formula  space group  system  experimental value  functional  remark  result
Al2CoIr2FeTa2  P-4m2  -  -  MACE-MPA-0 (machine-learned potential)  doubtful: it relaxed to a cell whose proportions differ from the given one's by over 8%  elastic modulus C44 120.2 GPa; ν (Hill average) 0.392; longitudinal wave velocity of the polycrystalline aggregate 4.639 km/s; polycrystalline transverse sound velocity 1.955 km/s; elastic Debye temperature θD 272.1 K
RhAuO2  R-3m  -  -  SevenNet-l3i5 (machine-learned potential)  -  elastic modulus C44 31.26 GPa; ν (Hill average) 0.390; longitudinal wave velocity of the polycrystalline aggregate 4.543 km/s; polycrystalline transverse sound velocity 1.926 km/s; elastic Debye temperature θD 273.9 K
GaPtZrLi  F-43m  -  -  DFT (PBEsol)  -  elastic modulus C44 103.6 GPa; median of the energy distribution of optical transitions 3.070 eV; ν (Hill average) 0.290; longitudinal wave velocity of the polycrystalline aggregate 4.924 km/s; polycrystalline transverse sound velocity 2.679 km/s; elastic Debye temperature θD 357.5 K
CaSiN2 (calcium silicon nitride)  I-42d  -  -  MACE-MPA-0 (machine-learned potential)  -  elastic modulus C44 100.7 GPa; ν (Hill average) 0.285; longitudinal wave velocity of the polycrystalline aggregate 8.241 km/s; polycrystalline transverse sound velocity 4.521 km/s; elastic Debye temperature θD 652.5 K
AgTa  P4/mmm  -  -  SevenNet-l3i5 (machine-learned potential)  -  elastic modulus C44 76.35 GPa; ν (Hill average) 0.379; longitudinal wave velocity of the polycrystalline aggregate 4.046 km/s; polycrystalline transverse sound velocity 1.787 km/s; elastic Debye temperature θD 230.8 K
HfSiS  P4/nmm  -  -  DFT (PBEsol)  -  elastic modulus C44 97.91 GPa; ν (Hill average) 0.221; longitudinal wave velocity of the polycrystalline aggregate 5.916 km/s; polycrystalline transverse sound velocity 3.538 km/s; elastic Debye temperature θD 460.2 K
Ni6AlZr  P4/mmm  -  -  MACE-MPA-0 (machine-learned potential)  -  elastic modulus C44 110.3 GPa; ν (Hill average) 0.303; longitudinal wave velocity of the polycrystalline aggregate 5.961 km/s; polycrystalline transverse sound velocity 3.167 km/s; elastic Debye temperature θD 455.4 K
Ti3NiRh2  P4/mmm  -  -  PET-OMat-S (machine-learned potential)  -  elastic modulus C44 52.41 GPa; ν (Hill average) 0.383; longitudinal wave velocity of the polycrystalline aggregate 5.470 km/s; polycrystalline transverse sound velocity 2.381 km/s; elastic Debye temperature θD 328.3 K
ZrBaN2  R-3m  -  -  SevenNet-0 (machine-learned potential)  -  elastic modulus C44 61.55 GPa; ν (Hill average) 0.271; longitudinal wave velocity of the polycrystalline aggregate 5.941 km/s; polycrystalline transverse sound velocity 3.332 km/s; elastic Debye temperature θD 435.7 K
CsCdBiBr6  P312  -  -  PET-OMAD-S (machine-learned potential)  -  elastic modulus C44 4.83 GPa; ν (Hill average) 0.336; longitudinal wave velocity of the polycrystalline aggregate 2.089 km/s; polycrystalline transverse sound velocity 1.037 km/s; elastic Debye temperature θD 100.9 K
BiLi3Se4  I-42m  -  -  PET-OMat-S (machine-learned potential)  -  elastic modulus C44 10.90 GPa; ν (Hill average) 0.341; longitudinal wave velocity of the polycrystalline aggregate 2.877 km/s; polycrystalline transverse sound velocity 1.412 km/s; elastic Debye temperature θD 158.0 K
Ta4Fe5Ge  P4/mmm  -  -  MACE-MPA-0 (machine-learned potential)  -  elastic modulus C44 77.92 GPa; ν (Hill average) 0.338; longitudinal wave velocity of the polycrystalline aggregate 4.615 km/s; polycrystalline transverse sound velocity 2.281 km/s; elastic Debye temperature θD 317.6 K
Pb2CaS3  P-3m1  same cell size and shape as CaSn2S3  -  SevenNet-0 (machine-learned potential)  -  elastic modulus C44 42.14 GPa; ν (Hill average) 0.307; longitudinal wave velocity of the polycrystalline aggregate 4.046 km/s; polycrystalline transverse sound velocity 2.136 km/s; elastic Debye temperature θD 244.0 K
rocksalt niobium carbide  Fm-3m  -  C44 150 GPa (rock salt, single crystal), Poisson's ratio 0.21 (fcc), Debye temperature 790 K (calorimetric, T³ term of the low-temperature heat capacity)  DFT (PBEsol)  -  elastic modulus C44 170.2 GPa; ν (Hill average) 0.229; longitudinal wave velocity of the polycrystalline aggregate 8.751 km/s; polycrystalline transverse sound velocity 5.189 km/s; elastic Debye temperature θD 768.9 K
RuTiHf2  P4/mmm  -  -  MACE-MPA-0 (machine-learned potential)  -  elastic modulus C44 44.98 GPa; ν (Hill average) 0.334; longitudinal wave velocity of the polycrystalline aggregate 4.330 km/s; polycrystalline transverse sound velocity 2.162 km/s; elastic Debye temperature θD 273.7 K
Mo3Nb5  P4/mmm  -  -  PET-OMat-S (machine-learned potential)  -  elastic modulus C44 29.63 GPa; maximum zone-centre phonon frequency ω_max of the modelled cell 246.4 cm^-1; ν (Hill average) 0.393; longitudinal wave velocity of the polycrystalline aggregate 5.347 km/s; polycrystalline transverse sound velocity 2.243 km/s; elastic Debye temperature θD 292.3 K
ordered Sn0.5Ge2Si0.5N4  I-4  -  -  PET-OMat-S (machine-learned potential)  -  elastic modulus C44 114.4 GPa; ν (Hill average) 0.293; empirically estimated Vickers hardness 12.88 GPa; longitudinal wave velocity of the polycrystalline aggregate 7.318 km/s; polycrystalline transverse sound velocity 3.957 km/s; elastic Debye temperature θD 574.9 K
Ga5N4P  R3m  -  -  PET-MAD-S 1.6 (machine-learned potential)  -  elastic modulus C44 74.00 GPa; ν (Hill average) 0.278; empirically estimated Vickers hardness 12.06 GPa; longitudinal wave velocity of the polycrystalline aggregate 6.790 km/s; polycrystalline transverse sound velocity 3.766 km/s; elastic Debye temperature θD 533.3 K
ZnIr4Ca2Si3  P-4m2  -  -  SevenNet-l3i5 (machine-learned potential)  -  elastic modulus C44 35.07 GPa; ν (Hill average) 0.384; longitudinal wave velocity of the polycrystalline aggregate 4.638 km/s; polycrystalline transverse sound velocity 2.013 km/s; elastic Debye temperature θD 261.6 K
Al5GaP5As  P3m1  -  -  GFN1-xTB (tight binding)  -  elastic modulus C44 31.92 GPa; ν (Hill average) 0.272; empirically estimated Vickers hardness 5.460 GPa; longitudinal wave velocity of the polycrystalline aggregate 6.446 km/s; polycrystalline transverse sound velocity 3.608 km/s; elastic Debye temperature θD 429.0 K
Ba2CdReO6  Fm-3m  -  -  DFT (PBEsol)  -  elastic modulus C44 48.58 GPa; largest local magnetic moment (spin contribution) 0.482 Bohr magnetons; ν (Hill average) 0.324; longitudinal wave velocity of the polycrystalline aggregate 5.139 km/s; polycrystalline transverse sound velocity 2.623 km/s; elastic Debye temperature θD 360.9 K
ordered Ca2Zn0.5Cd0.5  P4/nmm  -  -  PET-MAD-S 1.6 (machine-learned potential)  -  elastic modulus C44 20.02 GPa; ν (Hill average) 0.222; longitudinal wave velocity of the polycrystalline aggregate 4.002 km/s; polycrystalline transverse sound velocity 2.393 km/s; elastic Debye temperature θD 249.2 K
Ti8Mn3Ag  P4/mmm  -  -  PET-OMat-S (machine-learned potential)  -  elastic modulus C44 22.64 GPa; ν (Hill average) 0.369; longitudinal wave velocity of the polycrystalline aggregate 5.437 km/s; polycrystalline transverse sound velocity 2.479 km/s; elastic Debye temperature θD 335.1 K
Cu4W  I4/m  -  -  PET-OMat-S (machine-learned potential)  -  elastic modulus C44 52.57 GPa; ν (Hill average) 0.408; longitudinal wave velocity of the polycrystalline aggregate 4.328 km/s; polycrystalline transverse sound velocity 1.706 km/s; elastic Debye temperature θD 246.5 K
YSc4Pt5  P4/mmm  -  -  MACE-MPA-0 (machine-learned potential)  -  elastic modulus C44 45.17 GPa; ν (Hill average) 0.361; longitudinal wave velocity of the polycrystalline aggregate 4.005 km/s; polycrystalline transverse sound velocity 1.869 km/s; elastic Debye temperature θD 236.6 K
K2Au  P6/mmm  on the lattice of K2Cu  -  HSE06 hybrid DFT  -  elastic modulus C44 -0.20 GPa
ZnLiPtPd  I4/mmm  -  -  r2SCAN meta-GGA  -  elastic modulus C44 72.59 GPa; ν (Hill average) 0.310; longitudinal wave velocity of the polycrystalline aggregate 4.230 km/s; polycrystalline transverse sound velocity 2.219 km/s; elastic Debye temperature θD 311.4 K
ordered In0.2Ga0.8As0.6Sb0.4  R3m  -  -  PET-OMat-S (machine-learned potential)  -  elastic modulus C44 26.08 GPa; ν (Hill average) 0.255; empirically estimated Vickers hardness 4.419 GPa; longitudinal wave velocity of the polycrystalline aggregate 4.130 km/s; polycrystalline transverse sound velocity 2.370 km/s; elastic Debye temperature θD 259.7 K
PdNb  P4/mmm  -  -  MACE-MPA-0 (machine-learned potential)  -  elastic modulus C44 95.68 GPa; ν (Hill average) 0.342; longitudinal wave velocity of the polycrystalline aggregate 5.254 km/s; polycrystalline transverse sound velocity 2.575 km/s; elastic Debye temperature θD 339.1 K
NiAu4  I4/mmm  -  -  MACE-MPA-0 (machine-learned potential)  -  elastic modulus C44 37.47 GPa; ν (Hill average) 0.412; longitudinal wave velocity of the polycrystalline aggregate 3.213 km/s; polycrystalline transverse sound velocity 1.245 km/s; elastic Debye temperature θD 164.7 K
AlMg3Pt4  I4/mmm  -  -  SevenNet-0 (machine-learned potential)  -  elastic modulus C44 51.47 GPa; ν (Hill average) 0.395; longitudinal wave velocity of the polycrystalline aggregate 3.928 km/s; polycrystalline transverse sound velocity 1.637 km/s; elastic Debye temperature θD 220.7 K
CuMn2Hf  P4/mmm  -  -  PET-OMat-S (machine-learned potential)  -  elastic modulus C44 64.44 GPa; ν (Hill average) 0.321